First-principles data

Task: estimate the TASK result for hexagonal CdZnSSe in P6$_{3}$mc, no. 186 (-1% (10-10) biaxial strain).
Answer: computed minimum direct band gap 2.692 eV
Measurements on Cd0.5Zn0.5S0.5Se0.5 (wurtzite, P63mc) find a band gap of 2.43 eV (film, 300 K, optical transmission).

Task: estimate the LDA result for monoclinic GeSbTe$_{3}$ in P2$_{1}$/m, no. 11 (+0.75% shear, axes [010] and [100]) (remark: doubtful).
Answer: density of electronic states g(E) within roughly 0.2 eV on either side of the Fermi level 0.575 states/eV per atom

Task: estimate the PET-MAD-S 1.6 (machine-learned potential) result for trigonal Cd$_{2}$Mg$_{6}$S$_{5}$Te$_{3}$ in P3m1, no. 156.
Answer: E$_{form}$ -1.22 eV/atom

Q: What does r2SCAN+D3(BJ) give for monoclinic Sn$_{4}$GeSSe$_{9}$ in Cm, no. 8?
A: The computed minimum direct band gap is 0.773 eV.

Q: What does PBEsol give for NiAs-type BaO in P63/mmc (at 16 GPa)?
A: The V/N is 17.4 A^3/atom.

Task: estimate the r2SCAN result for trigonal In$_{6}$P$_{3}$BiSb$_{2}$ in P3m1, no. 156.
Answer: V/N 30.8 A^3/atom

Q: What does r2SCAN give for Ag2InGaS4 in P-3m1?
A: The Hill shear modulus is 13.38 GPa, the polycrystalline Young's modulus (Hill) is 37.63 GPa, the single-crystal elastic constant C11 is 86.14 GPa, the single-crystal elastic constant C12 is 40.28 GPa and the single-crystal elastic constant C13 is 40.79 GPa.

Q: What does r2SCAN give for ErRhIn5 in P4/mmm?
A: The magnetization M is 0.36 Bohr magnetons per atom.

Q: What does PBEsol give for tetragonal WAs$_{2}$ (tungsten diarsenide) in I4/mcm, no. 140?
A: The E$_{form}$ is 0.08 eV/atom.

Task: estimate the PET-OMat-S (machine-learned potential) result for MgPbP2 in I-42d (+2.4% uniaxial strain along [001]).
Answer: V/N 27.3 A^3/atom

Q: What does HSE06 give for trigonal intermetallic WTiCo$_{8}$Al$_{2}$ in P3m1, no. 156 (remark: doubtful: it includes the strain energy of another functional's geometry)?
A: The E$_{form}$ is 0.00 eV/atom.

Q: What does r2SCAN give for trigonal CrNb$_{2}$CN$_{2}$ in P-3m1, no. 164?
A: The magnetization M is 0.48 Bohr magnetons per atom.